Computed values

[GFN1-xTB (tight binding)] SnSi₂Ge [No. 42]: average volume per atom = 25.9 Å^3/atom
[PBE+D3] Ba₂Sr₄PbSnO₂ [No. 115]: average volume per atom = 29.3 Å^3/atom
[SevenNet-0 (machine-learned potential)] CuGaSe₂ [No. 123]: average volume per atom = 18.8 Å^3/atom; vs observed: CuGaSe2 (I-42d): volume 21.76 Å³/atom (293 K, diffraction)
[LDA] Al₃GaO₆ [No. 8]: average volume per atom = 9.6 Å^3/atom
[PET-OMat-S (machine-learned potential)] Cd₃Zn₃Se₃TeS₂ [No. 8]: average volume per atom = 26.3 Å^3/atom
[PBE] Cs₄SnPb₃I₁₂ [No. 6]: average volume per atom = 48.2 Å^3/atom
[MACE-MPA-0 (machine-learned potential)] GeSiO₄ [No. 82]: average volume per atom = 16.3 Å^3/atom
[PBEsol] LaNi₂Ge₂ [No. 139]: average volume per atom = 16.9 Å^3/atom
[LDA] GaAlNAs [P3m1]: average volume per atom = 15.9 Å^3/atom
[LDA] Ca₈Bi₃SbO₂ [No. 38]: average volume per atom = 24.7 Å^3/atom
[LDA] Ga2PN [P-4m2]: average volume per atom = 15.2 Å^3/atom
[PBE] Sn3GeSi2 [Imm2]: average volume per atom = 28.6 Å^3/atom
[PET-OMat-S (machine-learned potential)] ThNiIn [No. 189]: average volume per atom = 21.7 Å^3/atom
[PET-OMat-S (machine-learned potential)] RbBC7 [Amm2]: average volume per atom = 14.2 Å^3/atom
[LAK] NaLiS [F-43m]: average volume per atom = 19.4 Å^3/atom
[SevenNet-l3i5 (machine-learned potential)] In3AlO6 [R3]: average volume per atom = 12.0 Å^3/atom